Crystal & Space group & Case & experiment & Theory & Volume per atom [Å³ per atom] \\
\hline
tetragonal InVO$_{4}$ & I4$_{1}$/a & -0.75% strain applied along the [110] axis & unstrained InVO4 (Cmcm): volume 13.53 Å³/atom (diffraction) & MACE-MPA-0 (machine-learned potential) & 11.4 \\
tetragonal Rh$_{2}$Cu & I4/mcm & - & - & MACE-MPA-0 (machine-learned potential) & 13.7 \\
ScCdInO4 & R3m & at 3 GPa & - & PET-MAD-S 1.6 (machine-learned potential) & 13.4 \\
monoclinic ordered Ta$_{0.5}$Nb$_{0.5}$P & C2/m & - & - & MACE-MPA-0 (machine-learned potential) & 16.3 \\
hexagonal Nb$_{2}$Co$_{3}$Si & P6$_{3}$/mmc & - & - & DFT (PBE) & 12.9 \\
Cs2SrZnBr6 & I4/m & - & - & DFT (PBE) & 36.5 \\
monoclinic ordered PdNi$_{3}$Ge$_{0.5}$Si$_{3.5}$ & Pm & -2.25% strain applied along the [010] axis & - & MACE-MPA-0 (machine-learned potential) & 12.9 \\
GaN & - & - & volume 11.52 Å³/atom (diffraction) & DFT (PBE) & 11.8 \\
rhombohedral Sn$_{2}$Ge$_{5}$C & R3m & - & - & DFT (r2SCAN) & 22.5 \\
orthorhombic Ta$_{2}$Ru$_{3}$Co$_{3}$ & Pmmm & - & - & PET-OMat-S (machine-learned potential) & 13.5 \\
trigonal PbGe$_{3}$ & P3m1 & - & - & SevenNet-l3i5 (machine-learned potential) & 28.5 \\
trigonal Si$_{2}$CGe & P3m1 & biaxially strained by +2% in the (10$\bar{1}$0) plane & - & PET-OMAD-S (machine-learned potential) & 15.3 \\
monoclinic NbO$_{2}$ & C2/m & biaxially strained by +2.4% in the (100) plane & unstrained NbO2 (I41/a): volume 11.72 Å³/atom (diffraction) & SevenNet-l3i5 (machine-learned potential) & 14.2 \\
monoclinic AgAlSSe & Cc & biaxially strained by +0.75% in the (010) plane & - & MACE-MPA-0 (machine-learned potential) & 23.8 \\
willemite-II Si3N4 & I-43d & - & Si3N4 (P63/m): volume 10.40 Å³/atom (295 K, diffraction) & PET-OMat-S (machine-learned potential) & 9.8 \\
monoclinic ordered Y$_{3}$Sc$_{0.5}$In$_{0.5}$N$_{4}$ & C2/m & +3% strain applied along the [100] axis & - & DFT (PBEsol) & 13.9 \\
hexagonal Co$_{2}$AgAu & P$\bar{6}$m2 & +1.5% strain applied along the [1$\bar{1}$00] axis & - & DFT (PBEsol) & 14.0 \\
NiSi2 & Fm-3m & at 1.5 GPa & NiSi2 (Fm-3m) at ambient pressure: volume 13.17 Å³/atom (diffraction) & RPBE & 13.6 \\
A15 Mo3Ga & Pm-3n & - & volume 15.06 Å³/atom (65 K, diffraction) & SevenNet-l3i5 (machine-learned potential) & 15.4 \\
rhombohedral Ag$_{3}$Ni$_{3}$Sn$_{2}$ & R3m & - & - & DFT (PBEsol) & 15.3 \\
Ce4AuPdCu2 & Pmmm & at 1 GPa & - & DFT (PBE) & 21.2 \\
GaSb & P4/mmm & - & - & DFT (r2SCAN) & 25.3 \\
Ag & Fm-3m & at 5 GPa & Ag (Fm-3m) at ambient pressure: volume 17.06 Å³/atom (diffraction) & GFN1-xTB (tight binding) & 18.2 \\
Ca3SiO & Imma & -1% biaxial strain in the (001) plane & unstrained Ca3SiO (Pnma): volume 20.98 Å³/atom (diffraction) & PET-OMAD-S (machine-learned potential) & 19.9 \\